{"compound": "β-Ga2O3", "space_group": "C2/m", "method": "revPBE+D3(BJ)", "calculated energy band gap [eV]": 2.03, "experiment": "band gap 4.9 eV (monoclinic)"}
{"compound": "FeNi2(0 0 1) surface", "space_group": "I4/mmm", "system": "21.2 Å thick", "method": "PBE", "workfunction [eV]": 4.53}
{"compound": "TaMoN2", "space_group": "P-3m1", "system": "(10-10) surface, 4.9 Å film", "method": "LDA", "mean nearest-neighbour distance [angstrom]": 2.093, "z_max − z_min of the slab's atomic positions [angstrom]": 3.720, "minimum nearest-neighbour distance [angstrom]": 2.080}
{"compound": "zinc-blende CdS", "space_group": "F-43m", "system": "(110) surface, 10.4 Å film", "method": "PBE", "calculated energy band gap [eV]": 1.55, "experiment": "bulk CdS (zincblende, F-43m): band gap 2.4 eV (300 K, direct)"}
{"compound": "Au3Bi(1 0 0) surface", "space_group": "Pmmn", "system": "11.6 Å thick", "method": "PBE+D4", "remark": "doubtful: it includes the strain energy of another functional's geometry", "surface energy per unit area [J/m2]": 1.13}
{"compound": "BiTeCl", "space_group": "P6_3mc", "system": "2D slab, 4-layer", "method": "LDA", "remark": "doubtful", "workfunction [eV]": 7.09, "experiment": "BiTeCl (P63mc): work function 6.2 eV ((001) face, 300 K, secondary photoelectron cutoff)"}
{"compound": "Hg2SeS", "space_group": "P-4m2", "method": "Stillinger-Weber (force field)", "bulk elastic modulus [GPa]": 59}
{"compound": "Ni4Bi3AsP4", "space_group": "P1", "method": "r²SCAN", "N(E) within ~0.4 eV of EF [states/eV per atom]": 0.360}